Simulation summary

HSE06 gives Ga2Al2AsSb3 in P3m1 (+2% biaxial strain in the (11-20) plane) a cell volume per atom of 28.5 Å3/atom.
In the lab, Ti3Al (P63/mmc) shows a volume of 16.72 Å³/atom (300 K, diffraction). r²SCAN predicts that L12 Ti3Al in Pm-3m has a cell volume per atom of 16.5 Å3/atom.
PET-OMat-S (machine-learned potential) predicts that Na2Pd3 in C2/m has a cell volume per atom of 21.1 Å3/atom.
r²SCAN gives Sn₃C in R3̄m a cell volume per atom of 21.2 Å3/atom.
LDA predicts that In3AlP2N2 in Cmm2 has a cell volume per atom of 18.2 Å3/atom.
LDA gives TiPt₂S₂Se₄ in P3m1 (biaxial ε∥ = -1.5%, (0001) plane) a cell volume per atom of 18.9 Å3/atom.
r²SCAN gives Nb₃W₅ in Im3̄m a cell volume per atom of 16.6 Å3/atom.
SCAN+rVV10 predicts that Sc4Au6CuAg in I4mm has a cell volume per atom of 17.5 Å3/atom.
PBEsol gives Al₂In₂N₂PAs in P1 a cell volume per atom of 17.4 Å3/atom.
When ZrB2 (P6/mmm) is measured, the volume is 10.18 Å³/atom (diffraction). HSE06 gives AlB2-type ZrB2 in P6/mmm a cell volume per atom of 10.2 Å3/atom.
r2SCAN+D3(BJ) gives CuAu-ordered GaAlN₂ (under 7.5 GPa) a cell volume per atom of 10.5 Å3/atom.
In experiments on HfN (Fm-3m), the volume is 11.53 Å³/atom (diffraction). optB88-vdW predicts that rock-salt HfN in Fm-3m has a cell volume per atom of 11.6 Å3/atom.
optB86b-vdW gives RuNiGaAl in Pmmm a cell volume per atom of 12.8 Å3/atom.
In the lab, SrSiN2 (P21/c) shows a volume of 13.81 Å³/atom (diffraction). r²SCAN gives SrSiN₂ in I4̄2d a cell volume per atom of 13.1 Å3/atom.
TPSS predicts that CaPb2SnTe4 in P4/mmm has a cell volume per atom of 34.0 Å3/atom.
r2SCAN+D3(BJ)-ATM gives Si₂CGe in P4̄m2 (under 2.5 GPa) a cell volume per atom of 14.6 Å3/atom.
HSE06 gives Nb₂Cu in Fmmm a cell volume per atom of 16.0 Å3/atom.
MS-PBEl predicts that TiTaW2 in Pmmm has a cell volume per atom of 16.2 Å3/atom.
HSE12s predicts that TaNiSi in F4̄3m (under 10 GPa) has a cell volume per atom of 14.1 Å3/atom.
r²SCAN predicts that LaOsSi₃ in I4mm (biaxial ε∥ = -1%, (001) plane) has a cell volume per atom of 18.1 Å3/atom.
PET-OMAD-S (machine-learned potential) gives LaLuZrGa₂ in F222 a cell volume per atom of 24.1 Å3/atom.
HSE06 predicts that SrYAgSe₃ in Cmcm has a cell volume per atom of 25.8 Å3/atom.
BEEF-vdW predicts that HfMoSi in P6̄2m has a cell volume per atom of 16.6 Å3/atom.
When unstrained TiPdGe (P-62m) is measured, the volume is 15.52 Å³/atom (293 K, diffraction). r2SCAN-L gives TiPdGe in P6̄2m (biaxial ε∥ = +1.2%, (0001) plane) a cell volume per atom of 15.9 Å3/atom.
PBEsol predicts that WRh in P4/mmm has a cell volume per atom of 14.4 Å3/atom.
PET-MAD-S 1.6 (machine-learned potential) gives Na₃Ag₂AuF₆ in C2/m a cell volume per atom of 15.0 Å3/atom.
PBEsol gives Ga₄Al₃N₄As₃ in R3m a cell volume per atom of 15.5 Å3/atom.
PBEsol gives Si2C3 in C2/m a cell volume per atom of 9.8 Å3/atom.
SevenNet-0 (machine-learned potential) gives B₂Al₄P₅As in P3m1 a cell volume per atom of 18.0 Å3/atom.
HSE06 predicts that Sn₄GeSi₃ in Cm has a cell volume per atom of 27.5 Å3/atom.
r²SCAN predicts that Mn₃Ag₃O₄ in R3̄m (remark: not the ground state) has a cell volume per atom of 16.5 Å3/atom.
HSE06 predicts that In₃GaP₃As in Cm (biaxial ε∥ = -1.2%, (001) plane) has a cell volume per atom of 24.6 Å3/atom.